When the (100) surface of Zr3Ga2 (P4/mbm) (7.3 Å film) is calculated with r2SCAN meta-GGA, the theoretical band gap is 0.00 eV.
When the Ni3Sn4(110) surface (No. 12) (t_film = 11.6 Å) is calculated with GGA-PBE, the theoretical band gap is 0.00 eV. As measured, bulk Ni3Sn4 (C2/m) has a band gap of 0 eV (metallic, no gap).
We ran HSE06 hybrid DFT on the (001) surface of SnGe2O6 (C2/c) (5.3 Å film) and found that its theoretical band gap is 2.67 eV.
We ran vdW-DF-cx on a 2D slab of PbSnSe3 (No. 160) (N = 2 layers) and found that its theoretical band gap is 0.00 eV.
We ran HSE06@PBE on the (110) surface of rock-salt BaTe (Fm-3m) (12.5 Å film) and found that its theoretical band gap is 1.97 eV.
When Zn2SSe (No. 156) is calculated with GGA-PBEsol, the theoretical band gap is 1.48 eV.
When CsCl-type NiAl is calculated with optB86b-vdW, the theoretical band gap is 0.00 eV. Experiment gives it a band gap of 0 eV (CsCl structure, metallic, no gap).
When ZrCl4 (P2/c) is calculated with HSE06 hybrid DFT, the theoretical band gap is 4.85 eV.
We ran HSE06 hybrid DFT on the Y2Sc2InN5(100) surface (No. 12) (t_film = 4.8 Å) and found that its theoretical band gap is 0.00 eV.
When cubic BaSnO3 (No. 221) is calculated with HSEsol, the theoretical band gap is 2.38 eV. Experiment gives BaSnO3 (Pm-3m) a band gap of 2.99 eV (cubic perovskite, single crystal, 297 K, indirect, optical transmission).
When SnWS2Se2 (No. 187) is calculated with HSE06 hybrid DFT, the theoretical band gap is 0.00 eV.
We ran rev-vdW-DF2 on ScGe2SbSe5 (No. 156) and found that its theoretical band gap is 0.59 eV.
We ran HSE06 hybrid DFT on a 2D slab of MoSeS and found that its theoretical band gap is 2.31 eV.
When the (11-20) surface of CuPt-ordered Ga2PAs (R3m) (7.8 Å film) is calculated with HSEsol, the theoretical band gap is 1.68 eV. Experimentally, bulk Ga2PAs (alloy, F-43m) has a band gap of 2.0 eV (300 K).
We ran r²SCAN+rVV10 on rhombohedral CrCl3 and found that its theoretical band gap is 2.43 eV. Measurements on it find an optical gap of 1.76 eV (single crystal, low-temperature absorbance).
We ran GGA-PBEsol on the Au2CuSn(110) surface (No. 99) (t_film = 5.0 Å) and found that its theoretical band gap is 0.00 eV.